Computed values

r2SCAN with HSE06 band edges predicts that Zn on the Ag site in trigonal AgZnAlF6 (P-31c) has a transition level above valence band (+1/0) of 3.64 eV, a transition level below conduction band (+1/0) of 1.01 eV, a transition level above valence band (0/-1) of 4.25 eV and a transition level below conduction band (0/-1) of 0.40 eV.

HSE06 predicts that the cubic strontium tin oxide(100) surface (Pm-3m) (top layer SnO2, then SrO, from the bulk band edges) has an ionization energy of 6.0 eV. As measured, SrSnO3 (Pnma) has an ionisation energy of 8.024 eV (film, 11 nm, in situ UPS).

r2SCAN gives the monoclinic Cd2Si(P2O7)2(100) surface (C2/c) (top layer Cd, then O) a filled surface states above valence top of 0.30 eV and a tensile surface stress averaged over directions of -2.1 N/m.

PBE0 gives a defect pair of a Ga-for-Al substitution and a Zn-for-Al substitution in corundum (aluminum(III) oxide) a binding energy (positive if they attract) (Ga_Al(0) + Zn_Al(+1) → Ga_Al–Zn_Al(+1)) of 0.06 eV, a binding energy (positive if they attract) (Ga_Al(0) + Zn_Al(0) → Ga_Al–Zn_Al(0)) of 0.02 eV and a binding energy (positive if they attract) (Ga_Al(0) + Zn_Al(-1) → Ga_Al–Zn_Al(-1)) of 0.01 eV.